First-principles data

Cu<sub>2</sub>CdGeSeTe<sub>3</sub> (Cm), under biaxial strain of +1.5% in the (001) plane, other dimensions fixed by HSE06 hybrid DFT -> theoretical lowest direct bandgap 0.636 eV, strain-induced change in total energy 4.216 meV/atom, avg. in-plane stress (+ = tension) 1.585 GPa
TaPtS<sub>3</sub>Se (P3m1) by HSE06+D3(BJ) -> lowest zone-centre optic mode frequency (negative when imaginary) 23.51 cm⁻¹
ZnPb<sub>2</sub>SnTe<sub>4</sub> (P2/m) by DFT (PBEsol) -> bulk modulus 48 GPa
ScSnIO<sub>6</sub> (P312), biaxially strained by +2.4% in the (0001) plane by PET-OMat-S (machine-learned potential) -> strain-induced change in total energy 11.58 meV/atom, avg. in-plane stress (+ = tension) 5.181 GPa
HfFeGa<sub>5</sub> (P4/mmm), uniaxial [100] strain of -2.4% by AM05 -> DOS within ~0.2 eV of E<sub>F</sub> 0.355 states/eV per atom
CaZnN (P42/mmc) by DFT (PBEsol) -> lowest zone-centre optic mode frequency (negative when imaginary) 55.81 cm⁻¹
Ti<sub>3</sub>Te<sub>2</sub>Se (R32), fixed Zr<sub>3</sub>Te<sub>2</sub>Se cell by HSE06 hybrid DFT -> lowest zone-centre optic mode frequency (negative when imaginary) 15.92 cm⁻¹
Ca<sub>2</sub>Co<sub>4</sub>B<sub>4</sub>ON (Cmmm), uniaxial [100] strain of +1.2% by DFT (PBEsol) -> DOS within ~0.4 eV of E<sub>F</sub> 0.537 states/eV per atom, strain-induced change in total energy 1.428 meV/atom, uniaxial stress (+ tensile, − compressive) 3.643 GPa
BaSrAl<sub>4</sub>O<sub>8</sub> (P1) by MACE-MPA-0 (machine-learned potential) -> bulk modulus 77 GPa
BeO (P4<sub>2</sub>/mnm), uniaxial [100] strain of +4.5% by r2SCAN meta-GGA -> static k value 7.1; vs lab value: unstrained BeO (P63mc): static permittivity 6.5 (298 K)
AlVO<sub>4</sub> (C2/m) by r2SCAN+D3(BJ) -> volume per atom 10.5 Å³/atom
AuAs (Imma) by DFT (PBEsol) -> bulk modulus 90 GPa
NbVRh<sub>2</sub>Pt<sub>2</sub>Zn<sub>2</sub> (C222) by SOGGA -> E<sub>form</sub> -0.52 eV/atom
ScFeAu<sub>4</sub> (P4/mmm) by PBEsol+SOC -> DOS within ~0.4 eV of E<sub>F</sub> 0.662 states/eV per atom, highest spin moment of any atom 3.077 Bohr magnetons, largest single-atom μ<sub>orb</sub> (magnitude) 0.020 Bohr magnetons
ZrNiCuAl (P-3m1) by PET-OMat-S (machine-learned potential) -> modulus of rigidity (Hill average) 61.91 GPa, E<sub>VRH</sub> 160.7 GPa, relative total energy (F-43m phase taken as zero) 0.77 meV/atom, ν<sub>VRH</sub> 0.298, longitudinal sound velocity v<sub>l</sub> (polycrystalline) 5.700 km s⁻¹, polycrystalline transverse sound velocity 3.057 km s⁻¹
InGa<sub>2</sub>AlSb<sub>4</sub> (I-4) by r2SCAN meta-GGA -> E<sub>form</sub> -0.23 eV/atom
V<sub>2</sub>S<sub>3</sub>Se (Pm) by DFT-LDA -> DOS within ~0.2 eV of E<sub>F</sub> 0.697 states/eV per atom, spin polarization near E<sub>F</sub> 8.61 %, highest spin moment of any atom 0.668 Bohr magnetons
In<sub>5</sub>As<sub>3</sub>Sb<sub>2</sub> (Imm2) by PET-MAD-S 1.6 (machine-learned potential) -> modulus of rigidity (Hill average) 22.69 GPa, E<sub>VRH</sub> 59.06 GPa, ν<sub>VRH</sub> 0.301, H<sub>V</sub> (empirical estimate) 3.427 GPa, longitudinal sound velocity v<sub>l</sub> (polycrystalline) 3.773 km s⁻¹, polycrystalline transverse sound velocity 2.012 km s⁻¹
Hf<sub>2</sub>H<sub>4</sub>SeS<sub>3</sub> (Cm) by rVV10 -> theoretical band-gap energy 0.91 eV
YScIn (P4/nmm) by PET-OMAD-S (machine-learned potential) -> modulus of rigidity (Hill average) 24.20 GPa, E<sub>VRH</sub> 63.65 GPa, elastic tensor component C<sub>11</sub> 76.30 GPa, elastic tensor component C<sub>12</sub> 41.90 GPa, elastic tensor component C<sub>13</sub> 47.58 GPa, elastic tensor component C<sub>33</sub> 94.20 GPa
Cd2OSe (I-42d) by WC -> volume per atom 21.3 Å³/atom
K<sub>2</sub>Cd<sub>2</sub>OSe<sub>2</sub> (C2/m), biaxially strained by +3% in the (010) plane by HSE06 hybrid DFT -> length of lattice vector a 13.55 Å, b-axis lattice constant 4.182 Å, cell parameter along the c axis 7.841 Å, ρ 4.176 g/cm³, mean nearest-neighbour distance 2.507 Å, minimum distance from O to its nearest neighbors 2.133 Å
Sc<sub>2</sub>PtPd (P4/mmm) by HSE06 hybrid DFT -> elastic tensor component C<sub>13</sub> 113.8 GPa, elastic tensor component C<sub>33</sub> 147.7 GPa, elastic tensor component C<sub>44</sub> 47.93 GPa, ν<sub>VRH</sub> 0.361, longitudinal sound velocity v<sub>l</sub> (polycrystalline) 4.490 km s⁻¹, polycrystalline transverse sound velocity 2.095 km s⁻¹
VCoSi (P6<sub>3</sub>mc) by DFT (PBEsol) (remark: without LO-TO splitting) -> highest phonon wavenumber at q = 0 (without LO–TO splitting) 411 cm⁻¹
CaPb<sub>2</sub>WO<sub>6</sub> (C2/m) by mBJ -> theoretical band-gap energy 2.83 eV
GeAsSe (Pnna), +0.75% uniaxial strain along [010] by r2SCAN+D3(BJ) -> length of lattice vector a 5.061 Å, b-axis lattice constant 10.26 Å, cell parameter along the c axis 11.90 Å, ρ 4.868 g/cm³, mean nearest-neighbour distance 2.393 Å, minimum distance from As to its nearest neighbors 2.457 Å; vs lab value: GeAsSe (Pnna): a = 5.062, b = 10.117, c = 11.687 Å (diffraction, on the paper's own axes); unstrained GeAsSe (Pnna): density 5.03 g/cm³ (X-ray density, X-ray diffraction)
Al<sub>2</sub>P (P-3m1) by DFT (PBEsol) (remark: without LO-TO splitting) -> highest phonon wavenumber at q = 0 (without LO–TO splitting) 364 cm⁻¹
YAl<sub>2</sub> (P6/mmm), biaxially strained by +2% in the (0001) plane by MACE-MPA-0 (machine-learned potential) (remark: without LO-TO splitting) -> highest phonon wavenumber at q = 0 (without LO–TO splitting) 307 cm⁻¹
In<sub>3</sub>GaAl<sub>2</sub>N<sub>6</sub> (P3m1), under biaxial strain of +2.4% in the (0001) plane, other dimensions fixed by DFT (PBEsol) (remark: without LO-TO splitting) -> highest phonon wavenumber at q = 0 (without LO–TO splitting) 745 cm⁻¹
Ta2NbWC3 (R3m) by PET-OMat-S (machine-learned potential) -> modulus of rigidity (Hill average) 80.14 GPa, E<sub>VRH</sub> 219.2 GPa, elastic tensor component C<sub>11</sub> 466.9 GPa, elastic tensor component C<sub>12</sub> 162.4 GPa, elastic tensor component C<sub>13</sub> 200.2 GPa, elastic tensor component C<sub>33</sub> 418.2 GPa
AgTaO<sub>3</sub> (C2/m), under biaxial strain of +1.6% in the (010) plane, other dimensions fixed by DFT (PBEsol) (remark: without LO-TO splitting) -> highest phonon wavenumber at q = 0 (without LO–TO splitting) 893 cm⁻¹
GaAlB2N4 (R3m) by PET-OMAD-S (machine-learned potential) (remark: without LO-TO splitting) -> highest phonon wavenumber at q = 0 (without LO–TO splitting) 1147 cm⁻¹